First-principles data

1. tetragonal MoCoPt14 (space group P4/mmm), v_Pt[0] center (site 5 of 5), 32-atom supercell, elemental reference states: optPBE-vdW (remark: doubtful: it includes the strain energy of another functional's geometry) ΔEf 0.83 eV
2. trigonal ULa2O6(11-20) surface (space group P-3m1), 5.9 Å thick film: MGGAC ionization potential (IP) 5.81 eV
3. hexagonal Nb2V3Al (space group P63/mmc): PBEsol (remark: without LO-TO splitting) ω_max(Γ) 421 1/cm
4. trigonal HgZn5S5Se (space group P3m1), P_S center (site 5 of 5), 1-in-20 replacement: vdW-DF2 (remark: doubtful: it includes the strain energy of another functional's geometry) substitution energy 2.18 eV
5. orthorhombic Ca3Ir2Zn3(001) surface (space group Cmcm), 14.8 Å thick film: r²SCAN average DOS within approximately ±0.2 eV of the Fermi level 0.227 states/eV per atom
6. hexagonal Y4InSnC2 (space group P-6m2): PET-OMAD-S (machine-learned potential) bulk modulus B0 71 GPa
7. Hf2Co2Pt2ZnAl (space group P-4m2): PBEsol+DMFT largest lasting magnetic moment of any d shell in the paramagnetic regime 0.904 Bohr magnetons, maximum instantaneous local moment of a d shell 1.557 Bohr magnetons
8. rhombohedral Pt3B2 (space group R-3c), C_B center, 1-in-16 replacement: r²SCAN average DOS within approximately ±0.4 eV of the Fermi level 0.166 states/eV per atom
9. rhombohedral KNdS2 (space group R-3m): HSE06 magnetic moment per atom 0.75 Bohr magnetons per atom
10. rock-salt YS(001) surface (space group Fm-3m), 13.6 Å thick film: mBEEF (remark: doubtful) work function Φ 2.46 eV
11. orthorhombic MgSnS2 (space group Pmmm), S_i[0] center, 24-atom supercell, elemental reference states: PBEsol ΔEf 1.25 eV
12. rhombohedral Zr2Nb3Fe (space group R-3m): PBEsol average DOS within approximately ±0.4 eV of the Fermi level 0.940 states/eV per atom
13. triclinic ordered Zn0.125Hg0.875Se0.25Te0.5S0.25 (space group P1): PBEsol V/N 29.6 Å³ per atom
14. HfZrSn (space group Pnma): HSE06 (remark: doubtful: it includes the strain energy of another functional's geometry) enthalpy of formation -0.45 eV/atom
15. tetragonal Sc5CoNi4(110) surface (space group P4/mmm), 6.6 Å thick film: r²SCAN magnetic moment per atom 0.05 Bohr magnetons per atom
16. orthorhombic AgCNS, Zn_Ag center, 1-in-8 replacement: HSE06 theoretical largest energy gap near the Fermi level 2.783 eV, theoretical E_LUMO − E_HOMO 0.000 eV [experiment: AgCNS (C2/c): band gap = 3.4 eV (powder, nanostructure, diffuse reflectance)]